DFT results

Q: What does SevenNet-l3i5 (machine-learned potential) give for CuV$_3$O$_8$ (C2/m, No. 12) (+1% (010) biaxial strain)?
A: The atomic volume is 13.1 Å³/atom.

Q: What does PBEsol give for Ba2Zn2Se3S (C2/m)?
A: The atomic volume is 33.3 Å³/atom.

Experimentally, Rb2TeCl6 (Fm-3m) has a volume of 29.77 Å³/atom (diffraction).
Task: estimate the PBEsol result for vacancy-ordered double perovskite rubidium hexachlorotellurate (Fm$\bar{3}$m, No. 225).
Answer: atomic volume 29.0 Å³/atom

Task: estimate the PBEsol result for Co$_3$Ni$_2$ (P4/mmm, No. 123).
Answer: atomic volume 10.4 Å³/atom